How well do first-principles methods describe C4H4ClNOS (P21/c)?

Volume
- measured: 12.77 Å³/atom (173 K, diffraction)
- calculated, r2SCAN+rVV10: 12.23 Å³/atom